Computed values

crystal & symmetry & system & method & remark & result & measured \\
\hline
MgSnP2 & P3m1 & - & SevenNet-l3i5 (machine-learned potential) & - & minimum optical phonon frequency ω$_{min}$ at the Γ point (imaginary modes negative) 80.39 cm⁻¹ & - \\
hcp ruthenium & - & biaxially strained by +1.5% in the (10-10) plane & GGA-PBE & - & average DOS within approximately ±0.2 eV of the Fermi level 0.848 states/eV per atom; Fermi-surface average of v$_F$ 6.460 10⁵ m/s; average of the two in-plane principal stresses (tension taken as positive) 9.210 GPa & - \\
V$_4$AgO$_{10}$ & Cm & - & r²SCAN & - & highest spin magnetic moment among all atomic sites 0.740 μB & - \\
CdZnSe2 & P63mc & - & GGA-PBE & - & crystal density 5.222 g/cc; average nearest-neighbor distance 2.536 angstrom; lattice constant a 4.214 angstrom; unit cell dimension c 13.88 angstrom; average Se-site bond length (4 nearest neighbors) 2.591 angstrom & - \\
CaBaTi$_2$O$_6$ & Pmm2 & - & r2SCAN+rVV10 & doubtful: it includes the strain energy of another functional's geometry & ΔE$_f$ -3.49 eV per atom & - \\
ordered W$_{0.25}$Mo$_{0.75}$S$_2$ & Pmm2 & biaxially strained by -2% in the (010) plane & PBE+D3(BJ) & - & directionally averaged hole effective mass (harmonic mean) 0.807 m₀; E$_{strain}$ 13.57 meV atom⁻¹; average of the two in-plane principal stresses (tension taken as positive) -6.240 GPa & - \\
La$_2$CuMn$_3$Ge$_4$ & P-4m2 & - & GGA-PBE & - & highest spin magnetic moment among all atomic sites 3.210 μB & - \\
rock-salt germanium carbide & Fm-3m & - & r2SCAN+D3(BJ) & doubtful & total energy with respect to the P63/mmc structure 383.6 meV atom⁻¹ & - \\
fluorite-type Al$_2$Cu & - & - & r²SCAN & - & volume per atom 15.7 A^3/atom & Al2Cu (I4/mcm): volume = 14.96 Å³/atom (diffraction) \\
WSTe & P-6m2 & - & rev-vdW-DF2 & - & volume per atom 21.4 A^3/atom & - \\
InGaNSb & P3m1 & -1% biaxial strain in the (0001) plane & r²SCAN & doubtful & Fermi-surface average of v$_F$ 4.631 10⁵ m/s & - \\
Mn$_3$Ge & Pm-3m & - & PW91 & doubtful & net magnetic moment μ 1.27 μB/atom & Mn3Ge (D0_22, I4/mmm): saturation moment per atom = 0.23 μB (298 K, composition Mn3.4Ge) \\
PdSn & Pnma & - & PBE+SOC & - & average DOS within approximately ±0.2 eV of the Fermi level 0.241 states/eV per atom & - \\
Y$_2$TaNbO$_8$ & C2 & - & MACE-MPA-0 (machine-learned potential) & without LO-TO splitting & top zone-centre optical mode 774 cm⁻¹ & - \\
TiNbSe$_2$Te$_2$ & Pm & - & optB88-vdW & - & ΔE$_f$ -0.78 eV per atom & - \\
Ni$_2$ZnPb & Fm-3m & - & GGA-PBEsol & - & C$_{44}$ 29.96 GPa; Hill-averaged Poisson ratio 0.428; polycrystalline longitudinal elastic wave velocity v$_l$ 3.701 km/s; transverse wave speed c$_T$ in a polycrystalline solid 1.313 km/s; Debye temperature derived from elastic moduli 183.6 K & - \\